Calculated properties

DFT (r2SCAN) gives NaYAs2O7 [C2] (+1% uniaxial strain along [100]) a volume of 14.5 Å³/atom.

BEEF-vdW gives Hf$_3$ZrS$_8$ [No. 164] a volume of 24.3 Å³/atom.

DFT-PBEsol predicts that titanium(II) telluride [No. 62] has a volume of 20.6 Å³/atom. In experiments on TiTe (P63/mmc), the volume is 20.34 Å³/atom (diffraction).

hybrid DFT (HSE06) gives HfThI8 [I-4m2] a volume of 38.7 Å³/atom.

PET-MAD-S 1.6 (machine-learned potential) predicts that Ga$_3$Al$_2$P$_2$Sb$_3$ [No. 160] has a volume of 25.5 Å³/atom.

DFT (LDA) predicts that WMoRhAg [Pmmm] has a volume of 14.7 Å³/atom.

DFT (r2SCAN) gives GaAl4AsSb4 [R3m] (+1.5% biaxial strain in the (0001) plane) a volume of 28.8 Å³/atom.

DFT (r2SCAN) gives CuK4RbO2S [P4/mmm] a volume of 27.1 Å³/atom.

DFT-PBEsol gives In3GaTeSeS2 [Pm] (remark: doubtful: it relaxed to a cell whose proportions differ from the given one's by over 8%) a volume of 24.9 Å³/atom.

MACE-MPA-0 (machine-learned potential) gives Ba$_2$TlIO$_6$ [No. 148] a volume of 18.1 Å³/atom.

DFT (r2SCAN) predicts that Hf3VC4 [Pmmm] has a volume of 11.6 Å³/atom.

r2SCAN-L predicts that Ni$_2$Al [No. 36] has a volume of 11.8 Å³/atom.

hybrid DFT (HSE06) predicts that ZnPbSn$_2$Te$_4$ [No. 10] has a volume of 30.6 Å³/atom.

DFT-PBEsol gives rutile tin(IV) oxide [No. 136] (at 10 GPa) a volume of 11.6 Å³/atom. Experiment gives SnO2 (P42/mnm) at ambient pressure a volume of 11.92 Å³/atom (diffraction).

DFT-PBEsol predicts that PdPtF6 [R-3] (-1% uniaxial strain along [0001]) has a volume of 13.4 Å³/atom. As measured, unstrained PdPtF6 (R-3) has a volume of 13.11 Å³/atom (diffraction).

BEEF-vdW gives germanium disulphide [No. 122] (at 4 GPa) a volume of 21.6 Å³/atom. In experiments on GeS2 (I-42d) at ambient pressure, the volume is 22.88 Å³/atom (diffraction).